Within DFT-HSE06, Ge2Si5C (Amm2) is found to have a V/N of 18.1 Å³/atom.
Cu<sub>2</sub>ZnGeTe<sub>4</sub> (I-4, tetragonal) was studied in optPBE-vdW, where its wavenumber of the lowest-lying optical phonon at the Brillouin zone centre (negative if imaginary) equals 50.61 1/cm.
Within DFT-PBEsol, CePdSb (P63/mmc) is found to have a v<sub>t</sub> (polycrystal) of 1.935 km s⁻¹ and a Debye characteristic temperature from elastic data of 226.2 K.
Within DFT-r2SCAN, HgMn3Se3Te (P3m1) (remark: not the ground state) is found to have a directionally averaged hole effective mass (harmonic mean) of 0.200 m_e and a largest on-site spin moment of 4.568 Bohr magnetons.
Within DFT-PBEsol, KBSiS<sub>4</sub> (I-4, tetragonal) (remark: without LO-TO splitting) is found to have a highest optical phonon frequency at Γ of 601 1/cm.
Within HSE06+BSE, orthorhombic zinc germanium nitride (+2.25% biaxial strain in the (001) plane, other dimensions held) is found to have a n at 589 nm including e–h interaction of 2.531. As measured, ZnGeN2 (Pna21) has a refractive index of 2.34 (film, at 632.8 nm, in the basal plane, TM guided mode, assumed to be n_y).
Within PET-OMat-S (machine-learned potential), PbHgSnS<sub>3</sub> (P3m1, trigonal) is found to have a heat of formation of -0.30 eV per atom.
NaLiNi<sub>2</sub>O<sub>4</sub> (P-1, triclinic) was studied in DFT-PBEsol, where its ν<sub>VRH</sub> equals 0.277, its polycrystalline longitudinal sound velocity equals 6.623 km s⁻¹, its v<sub>t</sub> (polycrystal) equals 3.676 km s⁻¹ and its Debye characteristic temperature from elastic data equals 583.1 K.
InSb3STe3Se2 (Cm) was studied in r²SCAN+D3(BJ), where its V/N equals 29.7 Å³/atom.
VTaP2 (P-3m1) was studied in DFT-HSE06 (remark: without LO-TO splitting), where its highest optical phonon frequency at Γ equals 424 1/cm.
Within DFT-HSE06, V<sub>4</sub>GePN<sub>2</sub> (P-6m2, hexagonal) is found to have a V/N of 11.0 Å³/atom.
Within MACE-MPA-0 (machine-learned potential), Ag<sub>7</sub>Si (Fm-3m, cubic) is found to have a V/N of 17.6 Å³/atom.
Within DFT-HSE06, AuInO<sub>2</sub> (R-3m, rhombohedral) (remark: without LO-TO splitting) is found to have a highest optical phonon frequency at Γ of 654 1/cm.
HgIn<sub>2</sub>Te<sub>4</sub> (P-42m, tetragonal) was studied in optB88-vdW, where its heat of formation equals -0.27 eV per atom.
Ba<sub>3</sub>SrNb<sub>2</sub>O<sub>9</sub> (P-3m1, trigonal) (-1.2% biaxial strain in the (0001) plane) was studied in DFT-r2SCAN, where its E<sub>strain</sub> equals 2.876 meV/atom and its average in-plane stress (tensile positive) equals -2.453 GPa.
Within SevenNet-0 (machine-learned potential), RbLiZnO<sub>2</sub> (I-4m2, tetragonal) is found to have a heat of formation of -1.53 eV per atom.
L10 VIr (+0.5% biaxial strain in the (100) plane) was studied in OFR2, where its V/N equals 13.6 Å³/atom. In the lab, unstrained VIr (P4/mmm) shows a volume of 14.00 Å³/atom (diffraction).
Ca<sub>4</sub>Ru (Pm-3m, cubic) was studied in DFT-HSE06, where its V/N equals 34.8 Å³/atom.
AuSnBi (P3m1, trigonal) was studied in PET-OMat-S (machine-learned potential), where its V/N equals 27.5 Å³/atom.
SrMg<sub>2</sub>Bi<sub>2</sub> (I4/mmm, tetragonal) (+2% biaxial strain in the (001) plane, other dimensions held) was studied in DFT-r2SCAN (remark: without LO-TO splitting), where its highest optical phonon frequency at Γ equals 241 1/cm.
TiMoSi4 (F222) was studied in r²SCAN+SOC, where its V/N equals 13.7 Å³/atom.
Within DD-PBE0, ordered AlP<sub>0.2</sub>Sb<sub>0.8</sub> (I-4, tetragonal) (+2.4% biaxial strain in the (001) plane) is found to have a calculated lowest direct band-gap energy E<sub>dir</sub> of 1.807 eV.
rock salt gallium(III) phosphide (Fm-3m, cubic) was studied in SG4, where its V/N equals 16.3 Å³/atom. When GaP (F-43m) is measured, the volume is 20.24 Å³/atom (diffraction).
CsNaZn<sub>2</sub>Sb<sub>2</sub> (P-3m1, trigonal) was studied in DFT-HSE06, where its Debye characteristic temperature from elastic data equals 208.4 K.
Within DFT-r2SCAN, NaGaGeO<sub>4</sub> (I-4, tetragonal) is found to have a lattice parameter a of 5.099 Å, a unit-cell edge length c of 7.661 Å, a density of 3.824 g/cm3 and an average distance from each atom to its closest neighbor of 1.853 Å.
AgAl<sub>3</sub> (Pmmm, orthorhombic) was studied in SCAN, where its calculated bandgap equals 0.00 eV.
Within DFT-HSE06, MgCa<sub>2</sub>Pt<sub>2</sub> (Immm, orthorhombic) is found to have a calculated bandgap of 0.00 eV.
Within TASK, Mg3Zn3S4Te2 (P3m1) is found to have a directionally averaged hole effective mass (harmonic mean) of 0.490 m_e.
Within DFT-HSE06, TiNbO<sub>4</sub> (Cmmm, orthorhombic) is found to have a density of states N(E) averaged over approximately E<sub>F</sub> ± 0.4 eV of 0.311 states/eV per atom.
Within DSH, SrGeAs<sub>2</sub>O<sub>8</sub> (C2/m, monoclinic) is found to have a calculated bandgap of 7.09 eV.
Within r²SCAN+D3(BJ), BaAgGa<sub>3</sub> (I4mm, tetragonal) (+2.4% biaxial strain in the (001) plane) (remark: doubtful) is found to have a density of states N(E) averaged over approximately E<sub>F</sub> ± 0.2 eV of 0.411 states/eV per atom and an E<sub>strain</sub> of 5.598 meV/atom.
Al<sub>6</sub>P<sub>5</sub>As (C222, orthorhombic) (at 1 GPa) was studied in DFT-r2SCAN, where its maximum first-shell P–neighbour separation r<sub>max</sub> equals 2.370 Å and its ΔV/V<sub>0</sub> equals -1.098 %.